Simulation summary

Formula; Space group; Case; lab value; Method; Remark; Result
CoGa3N20O56; C2, No. 5; (010) face, no spin; -; r2SCAN+rVV10; -; surface energy σ 0.23 J/m2
AgInMo2O8; P2/c; (010) surface; -; r2SCAN; -; surface energy σ 0.40 J/m2
ScBiO4; P2/c, No. 13; -; -; G0W0@r2SCAN; -; calculated G₀W₀ gap 2.72 eV
MgAg2SiTe4; I-42m, No. 121; bismuth substituting for silicon; -; the study of a defect (r2SCAN+rVV10, along one configuration coordinate); -; "full width at half-maximum (FWHM) of the defect-related PL band at 300 K 0.19 eV; HR factor of the defect 6.1"
AgSb3; R-3m, No. 166; -; -; r2SCAN+rVV10; -; mean formation energy of a set of vacancies 0.67 eV
Tm2NiAs2; P63/mmc; -; volume 19.85 Å³/atom (diffraction); r2SCAN; -; atomic volume 19.7 Å^3/atom
Ta2Cr3Si; P63/mmc; (11-23) surface, no spin; -; r2SCAN+rVV10; -; surface energy σ 3.82 J/m2
SnAu2Y2; P42/mnm, No. 136; -; -; r2SCAN+rVV10; -; atomic volume 23.0 Å^3/atom
Y4P3S; I4/mmm, No. 139; -; -; r2SCAN; -; "mass per unit volume 4.45 g/cc; E_compound − E_competing phases -1 meV per atom; cohesive energy of the solid 5.75 eV per atom; electronic DOS g(E_F) 0.20 per eV per atom"
Zr5NiSb3; P63/mcm; (21-30) surface, no spin; -; PBEsol; -; surface energy σ 1.52 J/m2
orthorhombic praseodymium gallate; -; -; -; HSE06; without spin-orbit coupling; "n-type Fermi surface complexity factor N_v*K* from HSE06 1; m_e* (HSE06, lightest direction) 0.37 m_0; HSE06 electron effective mass along the heaviest direction 0.52 m_0; minimum same-k energy spacing from the lowest conduction band to the next near the conduction band minimum in HSE06 0.57 eV; assured HSE06 conduction-band complexity factor 1; assured electron density-of-states effective mass (HSE06) 0.44 m_0"
SnCa23Ge4O32; Amm2, No. 38; -; -; HSE06; -; "mass per unit volume 3.65 g/cc; E_compound − E_competing phases 104 meV per atom"
Hf7AuO16; P1, No. 1; -; -; r2SCAN; -; E_form -3.19 eV per atom
Bi2RhCa; P4/nmm, No. 129; -; -; r2SCAN+rVV10; -; "equilibrium crystal shape (ECS) elongation 1.05; degree of flatness of the equilibrium particle shape 1; surface area fraction of the dominant form on the equilibrium crystal shape 76 %; mean specific surface energy of the Wulff polyhedron 0.71 J/m2; formation energy of a 5-nanometer particle -0.408 eV per atom; Wulff shape sphericity Ψ 0.91"
Cu9SrSi2; I41/amd, No. 141; (112) face; -; r2SCAN; -; surface energy σ 1.44 J/m2
CuAg2PO4; P1, No. 1; palladium substituting for copper; -; the study of a defect (r2SCAN, against HSE06's band edges); -; E_f(defect) at E_F = (E_V + E_C)/2 for the most favorable chemical potentials 0.95 eV